compound	space group	case	measured	functional	result
HfTe	P4/nmm, tetragonal	spin-orbit: if heavy	-	Eliashberg theory (on r2SCAN's linear response, with PBEsol's spin-orbit correction)	superconducting Tc within the isotropic approximation to Eliashberg theory 0.4 K; anisotropic Eliashberg Tc (r2SCAN, with any spin-orbit correction) 0.7 K; λ 0.46; r2SCAN logarithmically averaged phonon energy ħω_log, with the spin-orbit coupling correction if any 9.7 meV; Sommerfeld coefficient γ (r2SCAN, SOC-corrected where applicable) 3.78 mJ/(mol K²); clean-limit London penetration depth (r2SCAN, with any spin-orbit correction) 119 nm
Sc2LiO3	P-3m1, trigonal	spin-orbit: if heavy	-	isotropic Eliashberg theory in r2SCAN	superconducting Tc within the isotropic approximation to Eliashberg theory 18.6 K
AlSi3Te6	P312, trigonal	spin-orbit: if heavy	-	Eliashberg theory (on r2SCAN's linear response, with PBEsol's spin-orbit correction)	superconducting Tc within the isotropic approximation to Eliashberg theory 2.1 K; anisotropic Eliashberg Tc (r2SCAN, with any spin-orbit correction) 2.3 K; λ 0.64; r2SCAN logarithmically averaged phonon energy ħω_log, with the spin-orbit coupling correction if any 10.2 meV; Sommerfeld coefficient γ (r2SCAN, SOC-corrected where applicable) 17.67 mJ/(mol K²); clean-limit London penetration depth (r2SCAN, with any spin-orbit correction) 129 nm
ScPtSn	F-43m	-	-	isotropic Eliashberg theory in r2SCAN	superconducting Tc within the isotropic approximation to Eliashberg theory 0.5 K
AgSbTe3	R3m, rhombohedral	-	-	isotropic Eliashberg theory in PBEsol	superconducting Tc within the isotropic approximation to Eliashberg theory 3.2 K
Zr4N3	I4/mmm, tetragonal	-	-	isotropic Eliashberg theory in r2SCAN	superconducting Tc within the isotropic approximation to Eliashberg theory 7.6 K
Ti2MoC2N	R-3m	-	-	isotropic Eliashberg theory in r2SCAN	superconducting Tc within the isotropic approximation to Eliashberg theory 1.7 K
TaTi2HfN4	I4/mmm, tetragonal	-	-	isotropic Eliashberg theory in PBEsol	superconducting Tc within the isotropic approximation to Eliashberg theory 18.6 K
InSr2	Pnma, orthorhombic	spin-orbit: if heavy	-	isotropic Eliashberg theory in r2SCAN	superconducting Tc within the isotropic approximation to Eliashberg theory 0.1 K
SnGaSr	P3m1, trigonal	-	-	isotropic Eliashberg theory in PBEsol	superconducting Tc within the isotropic approximation to Eliashberg theory 4.1 K
TcZr8	C2/m, monoclinic	-	-	isotropic Eliashberg theory in r2SCAN	superconducting Tc within the isotropic approximation to Eliashberg theory 5.7 K
scandium monosulfide	P63/mmc, hexagonal	-	ScS (Fm-3m): superconducting temperature = 4.8 K (by specific heat, on a polycrystal)	isotropic Eliashberg theory in r2SCAN	superconducting Tc within the isotropic approximation to Eliashberg theory 1.2 K
TaTiCN	P4/mmm, tetragonal	spin-orbit: if heavy	-	Eliashberg theory (on r2SCAN's linear response, with PBEsol's spin-orbit correction)	superconducting Tc within the isotropic approximation to Eliashberg theory 13.4 K; anisotropic Eliashberg Tc (r2SCAN, with any spin-orbit correction) 13.9 K; λ 0.92; r2SCAN logarithmically averaged phonon energy ħω_log, with the spin-orbit coupling correction if any 24.5 meV; Sommerfeld coefficient γ (r2SCAN, SOC-corrected where applicable) 6.56 mJ/(mol K²); clean-limit London penetration depth (r2SCAN, with any spin-orbit correction) 36 nm
Nb5ScC6	P4/mmm, tetragonal	spin-orbit: if heavy	-	isotropic Eliashberg theory in r2SCAN	superconducting Tc within the isotropic approximation to Eliashberg theory 14.6 K
Hf3Ti2TaN6	R3m	-	-	isotropic Eliashberg theory in r2SCAN	superconducting Tc within the isotropic approximation to Eliashberg theory 8.0 K
perovskite-type InSc3B	-	spin-orbit: if heavy	-	isotropic Eliashberg theory in r2SCAN	superconducting Tc within the isotropic approximation to Eliashberg theory 3.7 K